At the DFT-PBEsol level, tetragonal Ta3Fe2 (I4/mmm) shows a cell volume per atom of 14.9 Å^3/atom.

At the DFT-PBEsol level, trigonal Hf2O (P-3m1) shows a cell volume per atom of 15.0 Å^3/atom.

At the DFT (r2SCAN) level, Nb4Cr2IrRh (P4/mmm) (1 + 1 superlattice) shows a cell volume per atom of 15.3 Å^3/atom.

At the SG4 level, tetragonal AgAu (P4/mmm) ((3+3) SL) shows a cell volume per atom of 16.9 Å^3/atom.

At the PET-OMat-S (machine-learned potential) level, Hf6PtPd (Pm-3) shows a cell volume per atom of 19.9 Å^3/atom.

At the DFT-PBEsol level, Pd5Ru (Cmmm) shows a cell volume per atom of 14.3 Å^3/atom.

According to PET-OMAD-S (machine-learned potential), orthorhombic Sc2Zr3Ti3P4 (Pmn21) ((2+2) SL) has a cell volume per atom of 16.6 Å^3/atom.

At the SevenNet-0 (machine-learned potential) level, hexagonal MnCrB4 (P6/mmm) ((2+2) SL) shows a cell volume per atom of 7.5 Å^3/atom.

According to DFT (r2SCAN), AgAuAl2S4 (P3m1) (3 + 3 superlattice) has a cell volume per atom of 18.3 Å^3/atom.

According to DFT (r2SCAN), trigonal Fe2In (P-3m1) has a cell volume per atom of 14.7 Å^3/atom.

According to DFT-PBEsol, hexagonal TiSe (P-6m2) has a cell volume per atom of 16.5 Å^3/atom. Experiment gives TiSe (P63/mmc) a volume of 17.06 Å³/atom (diffraction).

According to DFT (r2SCAN), orthorhombic Ba2Ca2Mg3Cd (Cmm2) ((2+2) SL) has a cell volume per atom of 35.1 Å^3/atom.

At the hybrid DFT (HSE06) level, orthorhombic BeMg2SSe2 (Imm2) shows a cell volume per atom of 21.7 Å^3/atom.

At the SOGGA level, trigonal TaNb5 (P-3m1) shows a cell volume per atom of 17.4 Å^3/atom.

At the rev-vdW-DF2 level, trigonal NbSeS (P3m1) ((2+2) SL) shows a cell volume per atom of 20.6 Å^3/atom.

At the DFT-PBEsol level, Heusler MnCo2Si shows a cell volume per atom of 10.7 Å^3/atom. In the lab, MnCo2Si (Fm-3m) shows a volume of 11.09 Å³/atom (diffraction).

According to DFT (r2SCAN), orthorhombic ZrNbMo2Ge2 (Pmn21) has a cell volume per atom of 16.8 Å^3/atom.

At the DFT (r2SCAN) level, monoclinic Na2NbCl2Br4 (C2/m) shows a cell volume per atom of 28.8 Å^3/atom.

According to PET-OMat-S (machine-learned potential), Mg2C (Fm-3m) has a cell volume per atom of 13.6 Å^3/atom.

According to hybrid DFT (HSE06), Y2InGaC2O2 (P3m1) (1 + 1 superlattice) has a cell volume per atom of 14.6 Å^3/atom.

At the DFT (r2SCAN) level, MnGaB (C2/m) shows a cell volume per atom of 10.3 Å^3/atom.

At the EAM (force field) level, cubic W3Au (Pm-3n) shows a cell volume per atom of 17.1 Å^3/atom.

According to PBEsol+D3, rhombohedral CsBrCl2 (R-3m) has a cell volume per atom of 31.3 Å^3/atom.

According to hybrid DFT (HSE06), rhombohedral Mo3W3Si2 (R-3) ((2+2) SL) has a cell volume per atom of 14.6 Å^3/atom.